Computed values

DFT-PBEsol run on Sc₂AlN₃ (Cmcm) finished: calculated minimum direct energy gap = 0.470 eV
vdW-DF-C09 run on HfTi₅N₆ (C2/m), neutral hydrogen in an interstitial position (Hᵢ), supercell of 24 atoms finished: N(E) within ~0.4 eV of EF = 0.377 states/eV per atom
SevenNet-0 (machine-learned potential) run on Hf₂Nb₃CN₄ (Immm) finished: formation enthalpy = -1.18 eV/atom
DFT (r2SCAN) run on TaAl (112̄0) (R3̄m), t_film = 8.8 Å (remark: doubtful: it includes the strain energy of another functional's geometry) finished: specific surface energy = 2.03 J/m^2
DFT-PBEsol run on ZrTa₂C₃ (100) (P2₁/m), t_film = 11.1 Å finished: WF = 3.53 eV
DFT (r2SCAN) run on ordered Sn₀.₅Si₀.₂₅Ge₀.₂₅O₂ (Pmmm) finished: incompressibility = 235 GPa
PET-OMat-S (machine-learned potential) run on MoRuSi₂ (Pmm2) finished: atomic volume = 14.1 Å^3/atom
DFT (r2SCAN) run on Fe (Fm3̄m) (remark: doubtful) finished: atomic volume = 9.9 Å^3/atom; vs measured: volume = 11.58 Å³/atom (diffraction)
DFT-PBEsol run on alpha-Li₂O (111), t_film = 16.0 Å finished: VBM depth below vacuum = 3.98 eV
DFT-PBEsol run on Al₃In₂BN₆ (P1) finished: mean clamped-ion dielectric constant = 5.834, directionally averaged long-wavelength refractive index = 2.415
r2SCAN+D4 run on wurtzite AlP (101̄0) (P6₃mc), t_film = 10.0 Å finished: electron affinity χ = 3.74 eV
PW91 run on HfNbO4 (Pmmn), (100) surface, 7.1 Å film (remark: doubtful: it includes the strain energy of another functional's geometry) finished: specific surface energy = 0.72 J/m^2
DFT (r2SCAN) run on Ba (Im-3m) finished: incompressibility = 9 GPa; vs measured: bulk modulus = 10.3 GPa (bcc)
DFT (r2SCAN) run on Ge (001) (Cmcm), H-terminated 6.6 Å slab (remark: doubtful: the k-points may have missed a band edge, or a crossing of bands) finished: electron affinity χ = 3.59 eV
PET-MAD-S 1.6+D3(BJ) (machine-learned potential) run on Bi₄Sb₂Te₉ (C2/m) (remark: without LO-TO splitting) finished: highest-frequency Γ mode without LO–TO splitting = 162 cm-1
HSE06@PBE run on BaHgO₂ (112̄0) (R3̄m), t_film = 4.2 Å finished: VBM depth below vacuum = 5.85 eV
DFT-PBE run on BN (I4̄m2), (001) biaxial strain, ε∥ = -2% finished: lattice parameter a = 2.511 Å, lattice parameter c = 3.655 Å
DFT-PBE run on TiSiO₄ (010) (Cmmm), t_film = 9.5 Å finished: VBM depth below vacuum = 7.35 eV
PBE0@PBE run on YN, (001)-cut slab, roughly 15 Å in thickness, outermost Y sites occupied by La (remark: doubtful) finished: calculated minimum direct energy gap = 1.886 eV
DFT (r2SCAN) run on Ti₃V₂Si₃ (P6₃/mcm), neutral titanium-on-vanadium antisite defect (Ti(V)), 32 atoms per supercell, pure elements as reference finished: E_form = 0.00 eV
DFT-PBEsol run on HgAlInTe₄ (C2) finished: mixing enthalpy with respect to I4̄ HgAl₂Te₄ and I4̄ HgIn₂Te₄ = -2.897 meV per atom
DFT-PBE run on InAlO₃ (C2/m) finished: calculated bandgap = 2.58 eV
hybrid DFT (HSE06) run on SnSi₆C (P1) finished: calculated widest DOS gap near the Fermi level EF = 0.203 eV, calculated highest occupied to lowest unoccupied eigenvalue gap = 0.203 eV
EAM (force field) run on Ni₃Al₄ (001) (C2/m), t_film = 9.1 Å finished: specific surface energy = 1.64 J/m^2
vdW-DF2 run on Mg₅ZnO₆ (C2/m), nitrogen on the oxygen site (N(O)) (next to 4 Mg and 2 Zn), substitution level 1/12 (remark: doubtful: it includes the strain energy of another functional's geometry) finished: substitution energy = 5.37 eV
PBE+D3(BJ) run on ordered In₀.₅Ga₀.₅S₀.₅Se₀.₅ (P6₃mc) finished: formation enthalpy = -0.55 eV/atom
DFT-PBE run on ordered W₀.₅Mo₀.₅Se₁.₅Te₀.₅ (P3m1), tantalum on the tungsten site (Ta(W)), substitution level 1/4 (remark: doubtful: the moment doesn't fit the electron count, so bands are partly filled on this k-mesh) finished: net μ_spin per cell = 0.622 μ_B, maximum atom-resolved spin moment = 0.146 μ_B
GLLB-SC run on ordered Ge₀.₂₅Si₀.₇₅ (100) (P2/m), H-terminated 6.4 Å slab finished: calculated minimum direct energy gap = 2.198 eV
AM05 run on ordered In₀.₂₅Al₀.₇₅ (0001) (P6₃/mmc), t_film = 5.1 Å finished: WF = 4.01 eV
DFT-PBEsol run on CdNi₃O₄ (Pm3̄m), neutral cadmium vacancy (V(Cd)), supercell of 32 atoms finished: average outward breathing displacement of the defect's nearest neighbours = -0.068 Å, maximum change in position of a host atom = 0.129 Å
DFT (LDA) run on alpha-SnO, atomically thin sheet, 4L finished: VBM depth below vacuum = 4.52 eV; vs measured: SnO (P4/nmm): ionisation energy = 4.65 eV (film, p-type, measured in air, photoelectron spectroscopy in air)
AM05 run on zinc-blende ZnS (F-43m) finished: atomic volume = 19.4 Å^3/atom; vs measured: volume = 19.84 Å³/atom (diffraction)